DFT results

Calculations on an ultrathin sheet of sodium silver bismuth chloride NaAgBi2Cl8 with PBEsol+D3(BJ) yield a theoretical band gap of 1.41 eV.
With PBE, we obtain for tetragonal FeO (ferrous oxide) in P42/mmc (remark: not the ground state) a mean density of states in a window of roughly ±0.4 eV centred on E_F of 0.999 states/eV per atom, a spin polarization P close to the Fermi level of -65.57 % and a highest spin moment of any atom of 1.852 Bohr magnetons. Measurements on FeO (Fm-3m) find an ordered moment of 4.03 μB (for Fe, for the composition Fe₀.₉₉O, at 8 K, by neutron diffraction, on a powder).
Calculations on O substituting for N in Li4NH in C2/c (1 in 4) with r2SCAN yield an a-axis length of 6.860 Å, a b of 9.795 Å, a cell length c of 4.832 Å, an average distance from the dopant site to its 8 nearest neighbors of 2.054 Å and a lattice volume change on a per-atom basis of -0.538 %.
Calculations on RhNiAl2 in P4/mmm with SevenNet-l3i5 (machine-learned potential) yield an E_f of -0.87 eV per atom.